Computed values

| formula | space group | system | functional | remark | magnetic moment [Bohr magnetons per atom] | experimental value |
|---|---|---|---|---|---|---|
| monoclinic FeNi | C2/m | - | LDA | - | 1.62 | FeNi (alloy, Fm-3m): saturation moment per atom = 1.64 μB (magnetic induction) |
| rhombohedral iron palladium(11-20) surface | R-3m | film 9.5 angstroms in thickness | GGA-PBE | - | 1.64 | - |
| tetragonal Au2Ti(001) surface | I4/mmm | film 12.7 angstroms in thickness | GGA-PBEsol | - | 0.13 | - |
| monoclinic MoBaAs2O8 | C2/m | - | MS2 | - | 0.17 | - |
| monoclinic VWTa2O8 | P2/m | - | LDA | - | 0.14 | - |
| orthorhombic Ni2CoFe(110) surface | Pmm2 | film 6.1 angstroms in thickness | GGA-PBE | - | 1.47 | - |
| orthorhombic VNbTi2O8 | Cmm2 | - | r²SCAN | - | 0.17 | - |
| orthorhombic manganese monophosphide(100) surface | Pnma | film 5.1 angstroms in thickness | GGA-PBEsol | - | 1.06 | - |
| monoclinic VHfO4(001) surface | P21 | film 5.0 angstroms in thickness | vdW-DF-cx | - | 0.17 | - |
| Mn2Sb | P4/nmm | (100) surface, 9.7 Å film | LDA | not the ground state | 1.88 | - |
| tetragonal ZnAgTi2(110) surface | P4/mmm | film 4.0 angstroms in thickness | LDA | - | 0.42 | - |
| orthorhombic zirconium cobalt trihydride | Cmcm | - | GGA-PBE | - | 0.14 | - |